Computed values

- ordered La3SbTe0.5S1.5 (space group C2/m): r2SCAN+rVV10 occupied Sb 5p band centre relative to E_F -2.26 eV, Te 5s orbital occupancy per atom 1.6, occupied Te 5s band centre relative to E_F -11.96 eV, Te 5p orbital occupancy per atom 4.4, occupied Te 5p band centre relative to E_F -3.67 eV, S 3p orbital occupancy per atom 4.5
- AgCrS2 (space group R-3m): DFT-r2SCAN NN Ag–S separation 2.36 angstrom, NN Cr–S separation 2.40 angstrom
- Ti4NbFe (space group C2/m): DFT-r2SCAN mean net atomic charge of Ti from Bader analysis 0.71 e, mean net atomic charge of Nb from Bader analysis -0.85 e, mean net atomic charge of Fe from Bader analysis -1.98 e
- Sr4RhBr3 (space group P2/c): r2SCAN+rVV10 orbital-resolved DOS at E_F for Sr 4d (eV⁻¹ per Sr atom) 0.26, orbital-resolved DOS at E_F for Rh 4d (eV⁻¹ per Rh atom) 0.029, orbital-resolved DOS at E_F for Br 4p (eV⁻¹ per Br atom) 0.027
- Sc2Ti2BiSb (space group I4mm): DFT-r2SCAN density of states at the Fermi energy 0.64 per eV per atom
- AuTeCl7 (space group P-1): r2SCAN+rVV10 shifted to the HSE06 gap static refractive index n(0) 2.09, high-frequency relative permittivity 4.35, RI at 589 nm 2.20, Δn(λ → ∞) 0.306, birefringence at 589 nm 0.408, ν_d 10
- β-MgSO4: DFT-r2SCAN dE_g/dP 88.5 meV/GPa, calculated slope of E_g versus the natural logarithm of volume -3.39 eV, calculated rate of change of the minimum vertical gap with the natural logarithm of volume -2.71 eV, K 38.3 GPa [expt.: MgSO4 (Cmcm): bulk modulus 64.11 GPa (neutron powder diffraction to 6.4 GPa at room temperature)]
- K3CeP2 (space group Ibam): r2SCAN+rVV10 ⟨V_Bader⟩(K) 26.9 Å^3, ⟨V_Bader⟩(Ce) 24.9 Å^3, ⟨V_Bader⟩(P) 54.8 Å^3
- Cs3Pr3NpS8 (space group R-3m): r2SCAN+rVV10 (remark: 4f levels left out) energy above the convex hull 10 meV/atom, crystallographic density D_x 4.42 g cm⁻³, total magnetic moment without the 4f contribution 0.00 μB per formula unit
- CaNi4Ga6 (space group P-6m2): DFT-r2SCAN width of the hyperbolic region 0.00 eV, average interband ε₂ between 800 and 2500 nm 50
- Rb2TmInI6 (space group R-3): r2SCAN+rVV10 shifted to the HSE06 gap ordinary index n_o at 589 nm (E ⊥ c) 2.14, refractive index n in the crystallographic c direction at λ = 589 nm 2.08
- RhGa2Ge (space group Cmcm): DFT-r2SCAN shortest Ga–Ga distance 2.47 angstrom, NN Rh–Ge separation 2.51 angstrom
- PmScS3 (space group Pnma): DFT-HSE06 (remark: 4f levels left out) calculated bandgap energy 2.88 eV
- V3Al2N (space group P4132): DFT-r2SCAN V 3d orbital occupancy per atom 3.9, occupied V 3d band centre relative to E_F -2.19 eV, Al 3p orbital occupancy per atom 2.4, occupied Al 3p band centre relative to E_F -3.80 eV, N 2p orbital occupancy per atom 4.1, occupied N 2p band centre relative to E_F -5.71 eV
- MgZn2O3 (space group Imm2): DFT-r2SCAN dE_g/dP 16.9 meV/GPa, calculated slope of E_g versus the natural logarithm of volume -2.38 eV, calculated rate of change of the minimum vertical gap with the natural logarithm of volume -2.38 eV, K 141 GPa
- Ca2Ni4Ga3Ge (space group P-4m2): DFT-r2SCAN magnitude of e²qQ/h at the Ge site 26.7 MHz, frequency of the uppermost Ge NQR line 4.45 MHz
- BaInP (space group P3m1): r2SCAN+rVV10 energy above the convex hull 126 meV/atom, atomisation energy per atom 3.65 eV atom⁻¹, crystallographic density D_x 5.07 g cm⁻³
- K2MgF4 (space group I4/mmm): DFT-HSE06 calculated bandgap energy 8.83 eV
- Cr5Ir (space group Cmmm): DFT-r2SCAN atomic volume 13.4 Å^3/atom
- Rb2PuAs2O6 (space group C2/m): DFT-r2SCAN saturation magnetization 0.20 T
- Sc3Ru2Pd (space group P4/mmm): DFT-r2SCAN rigidity modulus 60.3 GPa, Young's modulus (Y) 158 GPa, transverse contraction ratio 0.31, crystallographic density D_x 7.33 g cm⁻³, K 140 GPa, universal elastic anisotropy index 0.35
- TiSnSb (space group Fddd): DFT-r2SCAN mean net atomic charge of Ti from Bader analysis 1.05 e, mean net atomic charge of Sn from Bader analysis -0.41 e, mean net atomic charge of Sb from Bader analysis -0.64 e
- Y4Co7Si6 (space group Im-3m): DFT-r2SCAN rigidity modulus 87.5 GPa, Young's modulus (Y) 212 GPa, transverse contraction ratio 0.21, crystallographic density D_x 6.07 g cm⁻³, K 122 GPa, universal elastic anisotropy index 0.23
- Rh3Ge (space group I4/mcm): DFT-r2SCAN real part of the dielectric function at 633 nm -4.9, ε″(633 nm) 36
- Y5RuAu2 (space group Pbam): DFT-r2SCAN bulk elastic modulus 72 GPa
- Ag6HfF12 (space group R-3): DFT-r2SCAN NN Hf–F separation 2.00 angstrom, NN Ag–F separation 2.20 angstrom
- NiIrSe4 (space group C2/m), 193Ir nuclear gamma resonance (NGR) spectrum: r2SCAN+rVV10 Ir isomer shift relative to Ir metal -0.43 mm/s
- TiPt (space group Pnma): DFT-r2SCAN interband contribution to ε_2 at 0.5 eV 40, interband contribution to ε_2 at 0.75 eV 25, interband contribution to ε_2 at 1 eV 26, interband contribution to ε_2 at 1.25 eV 28, interband contribution to ε_2 at 1.5 eV 33, interband contribution to ε_2 at 2 eV 22
- LiTlTiO3 (space group Cmcm): DFT-r2SCAN formation energy from the elements -2.41 eV atom⁻¹
- Ag2ScTi2S6 (space group P-31m): DFT-r2SCAN ħω_p 1.40 eV, Fermi velocity v_F (rms) 1.80 ×10⁵ m/s, ρλ 47.3 ×10⁻¹⁶ Ω m², lowest Drude plasma frequency 0.55 eV, ħω_p (max) 1.67 eV, electrical resistivity times electron mean free path (ρ·λ) for transport along the best axis 33.1 ×10⁻¹⁶ Ω m²
- CaAgPaS4 (space group Imma): r2SCAN+rVV10 effective hole mass parallel to b 2.5 m_0, hole effective mass along the a axis 3.2 m_0, hole eff. mass (c direction) 3.6 m_0
- Eu4BiI5 (space group C2/m): r2SCAN+rVV10 effective hole mass parallel to b 1.2 m_0, hole effective mass at 5° from the c axis 23 m_0